Computed values

Compound, Symmetry, System, measured, Functional, Remark, Atomic volume [Å³ per atom]
monoclinic Co2NiSi3P6, "C2, monoclinic", "(010) biaxial strain, ε = -2.4%", -, HSE06, -, 15.9
monoclinic Se2O, "C2, monoclinic", -, -, rVV10, doubtful: it relaxed to a cell whose proportions differ from the given one's by over 8%, 20.0
monoclinic InGaBP3, "Cm, monoclinic", -, -, HSE06, -, 18.5
InAlSb2, P-4m2, +1.6% biaxial strain in the (001) plane, -, r2SCAN, -, 32.7
stannite-type Cu2HgGeS4, -, -, volume 19.84 Å³/atom (diffraction), HSE06, -, 20.2
cubic Co7Ag, "Fm-3m, cubic", -, -, MACE-MPA-0 (machine-learned potential), -, 11.8
tetragonal Na2Ca2SbBi, "P4mm, tetragonal", -, -, PBEsol+D3(BJ), -, 32.3
monoclinic Ni4MgSb, "C2/m, monoclinic", -, -, MACE-MPA-0 (machine-learned potential), doubtful, 13.3
rhombohedral Na4BaP2, "R-3m, rhombohedral", -, -, r2SCAN, -, 25.3
tetragonal LiSr2NSe, "P4/mmm, tetragonal", -, -, PBEsol, -, 21.1
spinel cadmium indate, "Fd-3m, cubic", +1% uniaxial strain parallel to [001], unstrained CdIn2O4 (Fd-3m): volume 13.75 Å³/atom (diffraction), PET-OMat-S (machine-learned potential), -, 14.5
laitakarite (Bi4Se3), "R-3m, rhombohedral", -4.5% uniaxial strain parallel to [1-100], unstrained Bi4Se3 (R-3m): volume 30.08 Å³/atom (diffraction), SCAN+rVV10, -, 29.8
cubic barium aluminum niobate, "Fm-3m, cubic", -, -, LDA, -, 12.2
tetragonal La3Al, "I4/mmm, tetragonal", -, -, AM05, -, 28.9
orthorhombic ZrTa2C, "Cmmm, orthorhombic", -, -, LDA, -, 15.6
cubic Y3NiAl4, "Im-3m, cubic", -, -, PBEsol, -, 20.5
orthorhombic W2V3, "Fmmm, orthorhombic", -, -, r2SCAN+SOC, -, 14.4
tetragonal Zr2WIn, "P4/mmm, tetragonal", -, -, PET-OMat-S (machine-learned potential), -, 20.7
orthorhombic ordered Hg0.75Zn0.25Se0.25Te0.75, "Pmm2, orthorhombic", -, -, SOGGA, -, 31.0
TaNi5, P-62m, -, -, r2SCAN+SOC, -, 11.5
LaBrClI, Pm, -, -, HSE06, -, 32.4
tetragonal Ba4ZnAu, "P4/mmm, tetragonal", -, -, MACE-MPA-0 (machine-learned potential), -, 44.4
hexagonal Co2Ir, "P-6m2, hexagonal", -, -, r2SCAN, not the ground state; doubtful, 12.3
rhombohedral CuBiS2, "R-3m, rhombohedral", -, CuBiS2 (Pnma): volume 21.81 Å³/atom (diffraction), PET-OMAD-S (machine-learned potential), -, 26.7